Computed values

Task: estimate the DFT (r2SCAN) result for AuCu3Pd (Cm, no. 8) (P = 8 GPa).
Answer: cell parameter a 8.130 Å, unit cell dimension b 3.777 Å, lattice parameter c 5.744 Å, density ρ 12.69 g/cc, avg. NN distance rNN 2.557 Å and shortest Au–X distance (X in the first shell) 2.571 Å

Task: estimate the DFT (PBEsol) result for BiKMg (P4/nmm, no. 129).
Answer: cell parameter a 4.865 Å, lattice parameter c 8.365 Å, density ρ 4.569 g/cc and avg. NN distance rNN 3.203 Å
In experiments on it, a = 4.881, c = 8.377 Å (295 K, powder X-ray diffraction).